Computed values

[r2SCAN] Co₃Zn₂O₈ (P6₃mc), +1% biaxial strain in the (0001) plane: average volume per atom = 10 Å3/atom
[PBEsol] cubic perovskite CaMoO₃ (Pm3̄m): average volume per atom = 12 Å3/atom; vs measured: CaMoO3 (Pnma): volume = 11.84 Å³/atom (diffraction)
[PBE] MnO₂ (P4₂nm): average volume per atom = 9 Å3/atom; vs measured: MnO2 (P42/mnm): volume = 9.24 Å³/atom (diffraction)
[SevenNet-0 (machine-learned potential)] ordered W₀.₅Mo₀.₅ (Cmme), -1.5% biaxial strain in the (001) plane: average volume per atom = 16 Å3/atom
[optB86b-vdW] Ti₃Hf₂C₂N₃ (I4/mmm), +0.8% biaxial strain in the (001) plane: average volume per atom = 11 Å3/atom
[SevenNet-0 (machine-learned potential)] Fe3NiB4 (Pmn21), +2.25% biaxial strain in the (100) plane: average volume per atom = 8 Å3/atom
[PBEsol] antiperovskite Sc₃InC: average volume per atom = 18 Å3/atom
[PBE] rutile VO₂: average volume per atom = 10 Å3/atom; vs measured: volume = 9.77 Å³/atom (diffraction)